Calculated properties

Task: estimate the PET-OMAD-S (machine-learned potential) result for Nb3YC3 in P-6m2 ((0001) in-plane biaxial strain of -3%) (remark: doubtful: it relaxed to a cell whose proportions differ from the given one's by over 8%).
Answer: volume 16 Å³ per atom

Q: What does PBEsol give for ZnMgO2 in Cm (under an applied pressure of 6 GPa)?
A: The volume is 11 Å³ per atom.

Q: What does PET-OMat-S (machine-learned potential) give for Al3Cu2Ag in Fmm2?
A: The volume is 15 Å³ per atom.

Q: What does PET-OMat-S (machine-learned potential) give for AlTi2N3 in C2/m?
A: The volume is 9 Å³ per atom.

Task: estimate the GFN1-xTB (tight binding) result for Cu4ClI3 in Cm.
Answer: volume 27 Å³ per atom

Q: What does PBE give for Ga7P2As5 in R3m?
A: The volume is 23 Å³ per atom.

Task: estimate the r2SCAN+rVV10 result for TeSe in P3221 ((0001) in-plane biaxial strain of +1.6%).
Answer: volume 31 Å³ per atom

Task: estimate the PBE result for HfNbO4 in R-3m (+3.6% uniaxial strain along [0001]).
Answer: volume 11 Å³ per atom

Q: What does r2SCAN give for Pd4CaBaP4 in I4/mmm?
A: The volume is 18 Å³ per atom.

Q: What does PBE+U give for MgZn3O4 in Pmm2 (+0.8% uniaxial strain along [100])?
A: The volume is 11 Å³ per atom.

Experiment gives SnPbO3 (Fd-3m) a volume of 15.39 Å³/atom (diffraction).
Q: What does SevenNet-l3i5 (machine-learned potential) give for SnPbO3 in Amm2?
A: The volume is 14 Å³ per atom.

Q: What does PET-MAD-S 1.6 (machine-learned potential) give for W3GeSi5 in Fmm2 ((001) in-plane biaxial strain of +3%)?
A: The volume is 14 Å³ per atom.